DFT results

Task: estimate the GW (G0W0 from r2SCAN) result for Ga2BiSbSe4Te2 (Cm) (on the lattice of In2BiSbSe4Te2) (remark: doubtful: the gap is so narrow that the bands may be crossed or inverted).
Answer: calculated bandgap 0.08 eV

Task: estimate the SevenNet-l3i5 (machine-learned potential) result for trigonal Al3 As1 N2 (P3m1) (constrained to the Al$_{3}$N$_{2}$P lattice) (remark: without LO-TO splitting).
Answer: maximum zone-center phonon frequency (no LO-TO splitting) 735 cm^-1

Q: What does DFT (r2SCAN) give for rhombohedral Ba3 O9 Sc4 (R-3)?
A: The formation energy per atom is -3.53 eV per atom.

Q: What does DFT (r2SCAN) give for tetragonal Cu1 Ge1 P2 (I-42d) (under biaxial strain of -1% in the (001) plane) (remark: without LO-TO splitting)?
A: The maximum zone-center phonon frequency (no LO-TO splitting) is 365 cm^-1.

Q: What does SG4 give for KTlI2 (R3m) (+1.5% uniaxial strain along [11-20])?
A: The calculated bandgap is 2.72 eV.

Q: What does CAM-B3LYP give for cubic Ca4 Ga6 O13 (I-43m)?
A: The calculated bandgap is 7.90 eV.

Task: estimate the HSE06+D3 result for trigonal F2 O6 P2 Ti1 (P-3m1) (under biaxial strain of +0.75% in the (0001) plane) (remark: without LO-TO splitting).
Answer: maximum zone-center phonon frequency (no LO-TO splitting) 1174 cm^-1

Task: estimate the DFT (r2SCAN) result for wurtzite CdO (P63mc) (+1% uniaxial strain along [1-100]).
Answer: wavenumber of the lowest-lying optical phonon at the Brillouin zone centre (negative if imaginary) 58.80 cm^-1

Q: What does DFT-PBEsol give for tetragonal As1 Br2 Ca3 I1 (P4/mmm) (remark: without LO-TO splitting)?
A: The maximum zone-center phonon frequency (no LO-TO splitting) is 212 cm^-1.

When unstrained LiPd (Pm-3m) is measured, the volume is 13.31 Å³/atom (diffraction).
Task: estimate the DFT-PBEsol result for CsCl-type LiPd (Pm-3m) (+2% biaxial strain in the (111) plane).
Answer: V/N 13.0 Å3/atom

Task: estimate the SCAN result for monoclinic C1 Si7 (Pm).
Answer: D(E) averaged from about 0.2 eV below to about 0.2 eV above E$_{F}$ 0.051 states/eV per atom

Task: estimate the DFT-PBEsol result for SrS2O6 (R3).
Answer: electron band mass 0.86 m₀

Task: estimate the MACE-MPA-0 (machine-learned potential) result for HgMn4S2Te3 (R3m) (remark: not the ground state).
Answer: Hill-averaged shear modulus G$_{H}$ 15.11 GPa, isotropic Young's modulus in the Voigt–Reuss–Hill (VRH) scheme 39.86 GPa, elastic stiffness constant C$_{11}$ 57.55 GPa, elastic stiffness constant C$_{12}$ 27.26 GPa, elastic stiffness constant C$_{13}$ 22.05 GPa and elastic stiffness constant C$_{33}$ 72.78 GPa

Task: estimate the hybrid DFT (HSE06) result for monoclinic barium carbide (C2/m).
Answer: calculated bandgap 3.36 eV

Q: What does AM05 give for tetragonal N2 Sc1 Zr1 (P4/mmm)?
A: The calculated bandgap is 0.00 eV.

Task: estimate the DFT-PBEsol result for LaTeF (P-6m2).
Answer: electron band mass 0.20 m₀

Q: What does DFT (r2SCAN) give for tetragonal Co1 Pd1 Si1 (P4/nmm)?
A: The calculated bandgap is 0.00 eV.

Task: estimate the r2SCAN+D3(BJ) result for orthorhombic Ag1 C1 N1 O1 (Cmcm) (under biaxial strain of -1% in the (100) plane) (remark: without LO-TO splitting).
Answer: maximum zone-center phonon frequency (no LO-TO splitting) 2181 cm^-1

Task: estimate the DFT (r2SCAN) result for tetragonal In2 Li1 Na1 Se4 (I-4).
Answer: crystal density 4.176 g/cc, mean nearest-neighbor separation 2.625 Å, lattice parameter a 6.316 Å, unit-cell parameter c 11.47 Å and mean bond length between the In site and its 4 nearest neighbours 2.599 Å

Task: estimate the PET-MAD-S 1.6 (machine-learned potential) result for Hf2TaIrO8 (Cmm2).
Answer: wavenumber of the lowest-lying optical phonon at the Brillouin zone centre (negative if imaginary) 59.43 cm^-1, lattice thermal conductivity (κ$_{xx}$ + κ$_{yy}$ + κ$_{zz}$)/3 at 300 K 11.71 W/m·K and mean phonon thermal conductivity κ$_{ph}$ at 300 K, excluding phonon-isotope scattering 11.74 W/m·K

Task: estimate the rVV10 result for trigonal Nb2 Re1 S8 Zr1 (P3m1) (under biaxial strain of +0.8% in the (0001) plane).
Answer: lattice parameter a 3.438 Å, unit-cell parameter c 24.18 Å, crystal density 4.827 g/cc, mean nearest-neighbor separation 2.514 Å, minimum first-shell coordination distance d$_{min}$ of Re 2.453 Å and longest Re bond length in the first coordination shell 2.455 Å

Q: What does DFT (r2SCAN) give for trigonal germanium disulfide (P3$_{1}$21) (+1.5% biaxial strain parallel to (0001), zero out-of-plane strain)?
A: The calculated min. direct gap is 2.287 eV.

Q: What does r2SCAN+D3(BJ) give for trigonal Hf1 S6 Ti1 Zr1 (P3m1) ([11-20] axis strained uniaxially by +1.5%)?
A: The V/N is 21.6 Å3/atom.

Task: estimate the DFT (r2SCAN) result for triclinic Cd1 Ga2 S3 Se1 (P1).
Answer: ε$_{s}$ 9.0

Task: estimate the DFT-PBEsol result for rhombohedral Cd1 Mg1 Pd3 Si1 (R3m).
Answer: D(E) averaged from about 0.4 eV below to about 0.4 eV above E$_{F}$ 0.275 states/eV per atom and highest phonon frequency at q = 0 for the cell used in the calculation 427.9 cm^-1

Q: What does PET-MAD-S 1.6 (machine-learned potential) give for trigonal As3 Ga5 In1 Sb3 (P3m1) (under biaxial strain of +0.8% in the (0001) plane)?
A: The E(ε) − E(0) is 1.295 meV per atom and the ⟨σ$_{∥}$⟩ (tension positive) is 0.956 GPa.

Task: estimate the DFT-PBEsol result for cubic aluminum niobate (F-43m) (remark: without LO-TO splitting).
Answer: maximum zone-center phonon frequency (no LO-TO splitting) 1029 cm^-1

Q: What does LAK give for tetragonal Ca1 Mo2 O4 (I4$_{1}$/amd) (uniaxial [100] strain of +3.6%, laterally clamped)?
A: The net magnetic moment μ is 0.00 μB per atom.

Q: What does DFT (r2SCAN) give for cubic H6 K2 Pd1 (Fm-3m) (remark: doubtful)?
A: The reciprocal of the direction-averaged inverse hole effective mass is 2.701 m₀.

Experiment gives PbS (Fm-3m) a band gap of 0.41 eV (bulk).
Q: What does LDA (VWN) give for rock salt lead sulfide?
A: The calculated bandgap is 0.18 eV.

Q: What does HISS give for tetragonal As4 Mg1 W1 Zn2 (I-42m)?
A: The V/N is 23.8 Å3/atom.

Q: What does LDA (VWN)+SOC give for tetragonal Cr1 Mg1 Ti2 (P4/mmm) (constrained to the MgTi$_{2}$Mo lattice)?
A: The D(E) averaged from about 0.2 eV below to about 0.2 eV above E$_{F}$ is 1.175 states/eV per atom and the ⟨v$_{F}$⟩ is 2.029 10⁵ m/s.